Formula & experiment & Theory & Cell volume per atom [Å³/atom] \\
\hline
tetragonal BiOCl & volume 18.59 Å³/atom (diffraction) & PBE+D3(BJ) & 18.7 \\